DFT results

HSE06@PBE gives MgGeN2 (I-42d) a computed electronic band gap of 3.91 eV. In experiments on MgGeN2 (Pna21), the band gap is 4.28 eV (film, optical transmittance).
r2SCAN gives PtBe5 (F-43m) (remark: doubtful: the gap is so narrow that the bands may be crossed or inverted) a computed electronic band gap of 0.14 eV.
PBEsol gives rhombohedral perovskite NbKO3 (+1% uniaxial deformation along [0001], cell otherwise fixed) a computed electronic band gap of 2.20 eV.
HSE06 predicts that ordered HgS0.5Te0.5 (P-4m2) has a computed electronic band gap of 0.00 eV.
PBE gives rutile RuO2 (-1.5% biaxial strain parallel to (001)) a computed electronic band gap of 0.00 eV. In the lab, unstrained RuO2 (P42/mnm) shows a band gap of 0 eV (a metal, no gap).
rVV10 predicts that t-ZrO2 has a computed electronic band gap of 3.98 eV. In the lab, it shows a band gap of 5.8 eV (tetragonal).
r2SCAN gives CsCl-type WTa a computed electronic band gap of 0.00 eV.
LDA gives NaPF6 (Fm-3m) (+3% biaxial strain parallel to (001)) a computed electronic band gap of 7.03 eV.
PBE0 predicts that ordered Sc0.25Al0.75N (P3m1) (fixed GaAl3N4 cell) has a computed electronic band gap of 5.06 eV.
r²SCAN+rVV10 predicts that cubic BaF2 (Fm-3m) (-3% biaxial strain in the (111) plane) has a computed electronic band gap of 7.42 eV. In experiments on unstrained BaF2 (cubic fluorite, Fm-3m), the band gap is 11.0 eV.
PBEsol predicts that CrB-type NbB (Cmcm) (strained +3.38% in shear between [010] and [001]) has a computed electronic band gap of 0.00 eV. In the lab, unstrained NbB (B_f, Cmcm) shows a band gap of 0 eV (a metal, no gap).
PBE gives H-phase AlTi2C a computed electronic band gap of 0.00 eV. Experiment gives it a band gap of 0 eV (MAX phase, a metal, no gap).
HSE06 gives Li2HI (P4/mmm) a computed electronic band gap of 3.94 eV.
PBE predicts that CaF2 (Fm-3m) has a computed electronic band gap of 7.18 eV. As measured, CaF2 (Fm-3m) has a band gap of 12.0 eV.
PBEsol gives PbSe2 (P42/mnm) a computed electronic band gap of 0.00 eV.
r2SCAN gives YAs (Fm-3m) (fixed ScAs cell) a computed electronic band gap of 0.00 eV.